DFT results

According to r2SCAN meta-GGA, PbFCl-type BaFCl has a theoretical band gap of 6.0 eV.
According to rev-vdW-DF2, HfZrTiN3 (space group Imm2) (-0.75% biaxial strain in the (001) plane) has a density of states within about 0.2 eV of the Fermi level of 0.383 states/eV per atom, an energy relative to the unstrained cell of 2.032 meV/atom and a mean in-plane stress, positive in tension of -3.978 GPa.
According to DFT-LDA, Ge2SbBiTe5 (space group P3m1) has a formation energy of -0.1 eV per atom.
According to DFT (PBEsol), Co3Ta (space group R-3m) (at 5 GPa) has a lattice constant a of 5.059 Å, a lattice constant c of 18.40 Å, a density of 13.11 g/cm³, a mean distance to the nearest neighbour of 2.444 Å, a shortest distance from Co to its first shell of neighbours of 2.387 Å and a longest distance from Co to its first shell of neighbours of 2.672 Å. When Co3Ta (α, Cu3Au type, Pm-3m) at ambient pressure is measured, the density is 12.25 g/cm³ (X-ray density, metastable phase, X-ray diffraction). When Co3Ta (R-3m) at ambient pressure is measured, a = 5.186, c = 18.87 Å (diffraction).
At the AM05 level, a sheet of WMoS4 (-1% uniaxial strain along a shortest lattice vector) shows an electron affinity of 3.9 eV.
At the MACE-MPA-0 (machine-learned potential) level, K3Re2OBr10 (space group I4/mmm) (-3% uniaxial strain along [001], other dimensions held) shows an energy relative to the unstrained cell of 1.841 meV/atom and a uniaxial stress, positive in tension of -0.559 GPa.
According to r2SCAN meta-GGA, Co2CdSiO5 (space group P4/nmm) has a net magnetic moment of 0.0 μB per atom.
According to DFT (PBEsol), Ga4Mn (space group Im-3m) has a formation energy of -0.2 eV per atom.